Calculated properties

## (11-20) AlGa<sub>2</sub>InO<sub>6</sub> surface (R-3, no. 148), 10.3 Å thick film
LDA results
E<sub>vac</sub> − E<sub>VBM</sub>: 7.68 eV

## AgAu<sub>2</sub>Mg<sub>2</sub> (P4/mbm, no. 127)
PBEsol+D3(BJ) results
DOS within ~0.2 eV of E<sub>F</sub>: 0.309 states/eV per atom

## In<sub>3</sub>Ag<sub>3</sub>Mg (R-3, no. 148)
PBEsol results
remark: without LO-TO splitting
ω<sub>max</sub>(Γ): 246 cm-1

## SnZnCu<sub>2</sub>SSe<sub>3</sub> (P1, no. 1), substitutional lead on the tin site (PbSn), 1 in every 4 substituted
LDA results
calculated largest energy gap near the Fermi level: 0.309 eV
calculated gap between the highest occupied and lowest unoccupied levels: 0.000 eV
expt.: Cu2ZnSn(S0.25Se0.75)4 (alloy, kesterite, I-4): optical gap 1.1 eV (film, solar cell absorber, S/(S+Se) ratio by EDS, external quantum efficiency)

## NiFeMn<sub>2</sub> (I-4m2, no. 119), substitutional cobalt on the manganese site (CoMn) (site 1 of 2), 1 in every 16 substituted
PBEsol results
remark: doubtful: it relaxed to a cell whose proportions differ from the given one's by over 8%
DOS within ~0.4 eV of E<sub>F</sub>: 1.028 states/eV per atom
near-E<sub>F</sub> spin polarization: -4.70 %
total magnetization of the cell: 15.82 μB
maximum atom-resolved spin moment: 2.095 μB

## ordered Sn<sub>0.5</sub>Ge<sub>0.5</sub>Te (Pmc2<sub>1</sub>, no. 26), 2D form, N = 2 layers
HSE06 results
remark: doubtful: the cells may differ in a second way, such as a distortion that only some of them made, so their differences needn't come from the stated change
calculated minimum direct band gap: 0.851 eV

## (010) monoclinic FeAsO<sub>4</sub> surface (P2<sub>1</sub>/c, no. 14), 12.2 Å thick film
PBEsol+DMFT results
remark: not the ground state
calculated band gap E<sub>g</sub>: 3.90 eV

## KNa2 (P63/mmc)
HSE06 results
DOS within ~0.4 eV of E<sub>F</sub>: 0.516 states/eV per atom

## CoIrSi (P4/nmm, no. 129), substitutional iron on the iridium site (FeIr), 1 in every 8 substituted
HSE06 results
near-E<sub>F</sub> spin polarization: -42.85 %
maximum atom-resolved spin moment: 3.018 μB

## (110) GeSiC surface (I4<sub>1</sub>md, no. 109), 14.2 Å thick film
r²SCAN+SOC results
remark: doubtful: it includes the strain energy of another functional's geometry
γ<sub>surf</sub>: 1.43 J/m^2

## cinnabar CdTe (P3<sub>1</sub>21, no. 152), substitutional tungsten on the cadmium site (WCd), 1 in every 12 substituted
HSE06 results
calculated largest energy gap near the Fermi level: 0.319 eV
calculated gap between the highest occupied and lowest unoccupied levels: 0.319 eV
total magnetization of the cell: 2 μB
maximum atom-resolved spin moment: 1.643 μB
expt.: undoped CdTe (F-43m): band gap 1.59 eV (single crystal, 0 K, band-edge photoluminescence)

## CrPd9Au2 (P4/mmm)
AM05 results
remark: not the ground state
DOS within ~0.4 eV of E<sub>F</sub>: 1.274 states/eV per atom
near-E<sub>F</sub> spin polarization: 21.99 %
maximum atom-resolved spin moment: 2.957 μB

## W<sub>2</sub>Si (Fddd, no. 70)
PBEsol results
E<sub>f</sub>: -0.21 eV per atom

## Cu<sub>2</sub>LuO<sub>4</sub> (I4<sub>1</sub>/a, no. 88), substitutional cadmium on the copper site (CdCu), 1 in every 8 substituted
AM05 results
remark: doubtful: the run may have ended in a false, metastable or unconverged electronic or spin state
DOS within ~0.4 eV of E<sub>F</sub>: 0.407 states/eV per atom
near-E<sub>F</sub> spin polarization: 0.51 %
total magnetization of the cell: 0.106 μB
maximum atom-resolved spin moment: 0.034 μB

## Ti<sub>4</sub>Hf<sub>4</sub>C<sub>5</sub> (R3m, no. 160), substitutional silicon on the carbon site (SiC) (site 3 of 3), 1 in every 10 substituted
PBEsol results
substitution energy: 1.90 eV

## Al6Ge5 (R-3c), Bi substituting for Al, 8.33% Bi
r2SCAN results
unit cell dimension c: 11.76 Å
average nearest-neighbor distance at the 5-coordinate dopant site: 2.909 Å
ΔV<sub>atom</sub>/V<sub>atom</sub>: 3.873 %